Calculated properties

- monoclinic Fe1 Ir1 Mn2 Os2 in C2/m, monoclinic: DFT-r2SCAN V/N 13.2 Å3/atom
- triclinic Cu3 Ga4 Ge2 Ni8 Sn2 in P1, triclinic: DFT-r2SCAN E_f -0.23 eV atom⁻¹
- orthorhombic K2 S2 Se3 Th1 Zn2 in Cmcm, orthorhombic: DFT-r2SCAN V/N 27.8 Å3/atom
- cubic Ga3 Tb1 in Pm3̄m, cubic: DFT-r2SCAN V/N 19.1 Å3/atom; vs experimental value: volume 19.67 Å³/atom (diffraction)
- orthorhombic K2 O7 W2 in Cmce, orthorhombic, (010) slab: DFT-r2SCAN specific surface energy 0.32 J/m^2
- tetragonal Ba1 Ca4 S5 in I4/mmm, tetragonal: DFT-r2SCAN E_f -2.38 eV atom⁻¹
- tetragonal Ba1 F1 Fe2 La1 O6 Sr1 in P4/nmm, tetragonal: r2SCAN+U magnetic moment per atom 0.00 μB/atom
- LuPd7 in Fm-3m: DFT-r2SCAN calculated band gap 0.00 eV
- tetragonal Co1 Mg1 S2 in I4̄2d, tetragonal: DFT-r2SCAN modulus of rigidity (G) 25 GPa, elastic modulus 67 GPa
- La2NiCu2 in Cmcm: DFT-r2SCAN calculated density 7.01 g/cm3, energy relative to competing phases 10 meV/atom, cohesive energy 4.27 eV atom⁻¹, N(E_F) 0.62 per eV per atom
- Zr3NbC4 in R-3m: DFT-r2SCAN magnetic moment per atom 0.00 μB/atom
- SrZrN2 in P4/nmm: DFT-r2SCAN calculated density 5.05 g/cm3, cohesive energy 5.83 eV atom⁻¹